DFT results

At the PBEsol level, NaLaLiInCl6 (space group R3) shows a mean electronic dielectric constant ε∞ of 3.304, a zero-frequency electronic refractive index (directional average) of 1.818 and an extraordinary minus ordinary refractive index of -0.054.
At the PBEsol level, ordered BeZnSe1.5Te0.5 (space group #160) (remark: doubtful) shows a mean electronic dielectric constant ε∞ of 7.211 and a zero-frequency electronic refractive index (directional average) of 2.685.
According to PBEsol, CsRbAgSb (space group #40) (+3% biaxial strain in the (001) plane) (remark: doubtful) has a mean electronic dielectric constant ε∞ of 6.916 and a zero-frequency electronic refractive index (directional average) of 2.630.
According to r2SCAN, ordered Cs0.5K0.25Rb0.25AuSe (space group #44) has a mean electronic dielectric constant ε∞ of 4.337 and a zero-frequency electronic refractive index (directional average) of 2.083.
According to PBEsol, ordered LiBaP0.5As0.5 (space group #187) (remark: doubtful) has a mean electronic dielectric constant ε∞ of 9.469, an isotropic average of the lattice thermal conductivity tensor at 300 K of 2.057 W m⁻¹ K⁻¹, a κ_lat ⊥ c at 300 K of 2.176 W m⁻¹ K⁻¹, an average lattice thermal conductivity of the isotopically pure crystal at 300 K of 2.067 W m⁻¹ K⁻¹ and a zero-frequency electronic refractive index (directional average) of 3.077.
According to GAM, Cd4Se3S (space group Amm2) (remark: doubtful) has a mean electronic dielectric constant ε∞ of 6.777 and a zero-frequency electronic refractive index (directional average) of 2.603. When CdSe0.75S0.25 (alloy, P63mc) is measured, the refractive index is 2.38 (film, transmission).
At the r2SCAN level, rhombohedral perovskite LaAlO3 (+0.75% shear strain between [1-100] and [11-20]) shows a mean electronic dielectric constant ε∞ of 4.397 and a zero-frequency electronic refractive index (directional average) of 2.097. In experiments on unstrained LaAlO3 (R-3c), the refractive index is 2 (single crystal, at 611 nm). In experiments on unstrained LaAlO3 (perovskite, R-3c), the electronic permittivity is 4.51 (single crystal, FTIR reflectivity with factorized TO-LO fit).
According to AM05, CaCdOS (space group #186) has a mean electronic dielectric constant ε∞ of 5.068, a zero-frequency electronic refractive index (directional average) of 2.251 and an extraordinary minus ordinary refractive index of -0.077.